Simulation summary

Cd3Be2O5 (P-421m) by r²SCAN → volume 11 Å³/atom
Ca3MoO5 (P1, triclinic) by r²SCAN → volume 13 Å³/atom
ordered CuI0.75Br0.25 (Cm, monoclinic) by r²SCAN → volume 31 Å³/atom
TiTc (Pm-3m, cubic) by r²SCAN → volume 15 Å³/atom; vs observed: volume = 15.04 Å³/atom (diffraction)
Mg2MoO5 (P-1, triclinic) by r²SCAN+U → volume 11 Å³/atom
CuCdAlTe3 (P222_1, orthorhombic), spin polarization neglected by r²SCAN+rVV10 → volume 29 Å³/atom
BaY2Mo4O16 (C2/c, monoclinic) by r²SCAN+rVV10 → volume 14 Å³/atom
La3Th4Ga3 (P6_3mc, hexagonal) by r²SCAN → volume 30 Å³/atom
SnAt2 (P-3m1, trigonal) by r²SCAN → volume 45 Å³/atom
BaCl2F8 (I-4, tetragonal) by r²SCAN → volume 16 Å³/atom
Y4Zn3In (R-3m, rhombohedral) by r²SCAN → volume 24 Å³/atom
Y3Fe4B4H2 (I4/mmm, tetragonal) by r²SCAN → volume 12 Å³/atom